DFT results

At the PET-OMat-S (machine-learned potential) level, ordered Mg0.25Hg0.5Zn0.25Te (R3m, rhombohedral) shows a lowest Γ-point phonon frequency excluding acoustic modes (imaginary reported as negative) of 18.65 cm^-1. According to OFR2, SrGe2Te3 (P-3m1, trigonal) has a CBM effective mass of 0.22 m₀. At the HSE06 level, HfFeAs (P-62m) (remark: not the ground state; doubtful) shows a cell volume per atom of 16.1 Å³ per atom. According to BEEF-vdW, Zr2SnSSe5 (Cm, monoclinic) (+1.6% equibiaxial strain in (001)) has a cell volume per atom of 29.2 Å³ per atom. According to r2SCAN, Li3SbS3 (R-3, rhombohedral) (+2% equibiaxial strain in (0001)) (remark: doubtful) has a c of 19.67 angstrom, a mean nearest-neighbour (NN) spacing of 2.489 angstrom, a minimum distance from S to its nearest neighbors of 2.486 angstrom, a longest S–X distance (X = first-shell neighbor) of 2.529 angstrom and an out-of-plane strain normal to (0001) of -2.000 %. At the HSE06 level, AgAlSiTe2Se2 (P1, triclinic) shows a total energy minus that of the C2 configuration in which 100% of pairs are unlike of 10.86 meV/atom. According to PET-OMAD-S+D3(BJ) (machine-learned potential), CdS (P42/mnm) has a cell volume per atom of 25.3 Å³ per atom. In experiments on CdS (F-43m), the volume is 24.81 Å³/atom (diffraction). At the PBEsol level, NaAcPb2S4 (Cccm, orthorhombic) shows a cell volume per atom of 26.0 Å³ per atom.